Calculated properties

DFT-PBEsol run on Cd₅ZnSTe₅ (Pmm2) finished: onset of strong absorption (10 per μm) = 2.172 eV, reflectance at 589 nm = 29.89 %, refractive index at 589 nm = 3.357, extinction coefficient at 589 nm = 0.410, refractive index at 193 nm = 1.308, extinction coefficient at 193 nm = 2.264
MACE-MPA-0 (machine-learned potential) run on Sc8TeO3 (I4mm) finished: energy of formation = -1.61 eV/atom
r²SCAN+rVV10+SOC run on VSn2S6 (R-3) finished: density of states within about 0.2 eV of the Fermi level = 0.361 states/eV per atom
MACE-MPA-0 (machine-learned potential) run on La₂LuNiAl₃Ge₂ (Amm2), under uniaxial strain of +1% in the [010] direction finished: volume = 21.0 Å³/atom
PET-OMAD-S (machine-learned potential) run on Ca2Ir4ZnGe3 (P-4m2) finished: bulk modulus = 141 GPa
DFT (LDA) run on Zn₄NiAuGa₂ (P4/mmm) finished: density of states within about 0.2 eV of the Fermi level = 0.358 states/eV per atom
DFT-HSE06 run on RbNiO₆I (P312), 1.5 GPa finished: onset of strong absorption (10 per μm) = 3.333 eV, reflectance at 589 nm = 12.86 %, refractive index at 589 nm = 2.118, extinction coefficient at 589 nm = 0.000, refractive index at 193 nm = 1.595, extinction coefficient at 193 nm = 1.061
DFT-r2SCAN run on Mg2BeCd2HgSe6 (Pm) finished: hole mass (harmonic mean over directions) = 0.370 m_e
GLLB-SC run on Kr (Im3̄m) (remark: doubtful) finished: hole mass (harmonic mean over directions) = 3.607 m_e
rev-vdW-DF2 run on Rh₂Mg₂Sn (P3̄m1) finished: energy of formation = -0.43 eV/atom
rev-vdW-DF2+U run on GeSiO₃ (Pm3̄m), in the unit cell of GeTiO₃ finished: onset of strong absorption (10 per μm) = 2.953 eV, reflectance at 589 nm = 25.69 %, refractive index at 589 nm = 3.050, extinction coefficient at 589 nm = 0.128, refractive index at 193 nm = 0.939, extinction coefficient at 193 nm = 1.988
DFT-PBEsol run on NbVBr6 (Fm-3m), at 2 GPa finished: net moment = 0.23 μB/atom
rMS-RPBEl run on CoPd (Pmma), +3% biaxial strain in the (001) plane, other dimensions held finished: density of states within about 0.2 eV of the Fermi level = 0.758 states/eV per atom, mean Fermi velocity = 3.562 10⁵ m/s, spin polarisation near the Fermi level = -62.40 %, largest spin moment on one atom = 2.114 μB; vs measured: unstrained Co0.5Pd0.5 (alloy, Fm-3m): ordered moment = 1.97 μB (for Co, magnetic diffuse neutron scattering)
SevenNet-l3i5 (machine-learned potential) run on NaUO₄ (R3̄m) finished: volume = 13.9 Å³/atom; vs measured: volume = 13.28 Å³/atom (diffraction)
PET-OMat-S (machine-learned potential) run on Ga₄B₃N₆P (R3m) finished: volume = 10.1 Å³/atom
DFT-PBEsol run on BaAl₂ZrO₆ (R32) finished: mean electron mass = 1.45 m_e